First-principles data

| Compound | Symmetry | System | Method | Average volume per atom [Å³/atom] | experiment |
|---|---|---|---|---|---|
| monoclinic LiInCo2O4 | C2/m, #12 | - | DFT (PBEsol) | 9.8 | - |
| hexagonal Cr3TlTe3 | P63/m, #176 | - | DFT-LDA | 22.1 | - |
| monoclinic HfSnO4 | Cm, #8 | - | DFT (PBEsol) | 14.3 | - |
| tetragonal SrNi2Ge2 | I4/mmm, #139 | - | DFT-LDA | 16.7 | - |
| tetragonal ordered Sc0.5In0.5N | P4/mmm, #123 | - | DFT (PBE) | 12.3 | - |
| 1T'-tantalum(IV) telluride | C2/m, #12 | -1% uniaxial strain along [100] | PBE+D3(BJ) | 25.1 | unstrained TaTe2 (C2/m): volume = 26.32 Å³/atom (diffraction) |
| B2 ruthenium monoaluminide | - | - | PET-OMat-S (machine-learned potential) | 13.6 | volume = 13.39 Å³/atom (diffraction) |
| trigonal ordered Sn0.5Ge0.5C2 | P3m1, #156 | - | PET-MAD-S 1.6 (machine-learned potential) | 11.4 | - |
| Al3NPAs | P3m1 | - | DFT (PBEsol) | 17.5 | - |
| indium monophosphide | - | - | DFT-LDA | 24.9 | volume = 25.41 Å³/atom (diffraction) |
| orthorhombic ordered Zr0.75Ti0.25O2 | Amm2, #38 | - | DFT (PBEsol) | 10.8 | - |
| MgSnCSe | R3m | -2.4% uniaxial strain along [11-20] | RPBE | 23.0 | - |